[LDA] BaCaPH [P6₃mc]: theoretical smallest direct gap = 1.665 eV
[LDA] Li₃ReO₄ [I-42m]: theoretical smallest direct gap = 0.748 eV
[HSE03] PbCdSnS₃ [P3m1]: theoretical smallest direct gap = 0.731 eV
[HSE] AgCuGa2Se4 [I-42m]: theoretical smallest direct gap = 0.826 eV
[vdW-DF3-opt1] GaN [P6₃/mmc]: theoretical smallest direct gap = 1.493 eV; vs lab value: GaN (2H, P63mc): band gap = 3.44 eV (direct)
[HSE] NaScPb₂O₆ [R3], -0.5% biaxial strain in the (10-10) plane: theoretical smallest direct gap = 2.074 eV
[optB88-vdW] Ba4Se3Te [I4/mmm]: theoretical smallest direct gap = 1.800 eV
[HSE] RbPtO₆I [P312], -0.8% biaxial strain in the (11-20) plane: theoretical smallest direct gap = 3.867 eV
[M06-HF] NaCl-type MgSe, +4.5% biaxial strain in the (110) plane, other dimensions held: theoretical smallest direct gap = 7.289 eV; vs lab value: unstrained MgSe (zinc blende, F-43m): band gap = 4.05 eV (300 K)
[optB86b-vdW] Li₂InAlSeS₃ [P1], -1.6% biaxial strain in the (001) plane: theoretical smallest direct gap = 2.685 eV
[HSE] MgZrN2 [Pnma]: theoretical smallest direct gap = 2.493 eV
[HSE] SrBiAsO₆ [P312], -1.2% biaxial strain in the (0001) plane: theoretical smallest direct gap = 3.710 eV, strain energy = 3.931 meV/atom, half-trace of the in-plane stress tensor (compression negative) = -3.747 GPa
[r²SCAN] BaAl₂O₄ [P6₃22]: theoretical smallest direct gap = 4.697 eV; vs lab value: BaAl2O4 (P63): band gap = 5.8 eV (approximate)
[HSE] Mg2C3 [Pnnm], -1.2% biaxial strain in the (001) plane: theoretical smallest direct gap = 3.737 eV, strain energy = 2.400 meV/atom, half-trace of the in-plane stress tensor (compression negative) = -2.493 GPa
[HSE] MgB2C2 [Pnnm]: theoretical smallest direct gap = 2.606 eV
[DD-RSH-CAM+SOC] HfO₂ [Pmn2₁]: theoretical smallest direct gap = 6.880 eV; vs lab value: HfO2 (monoclinic, P21/c): smallest direct gap = 5.61 eV (powder, 300 K, diffuse reflectance)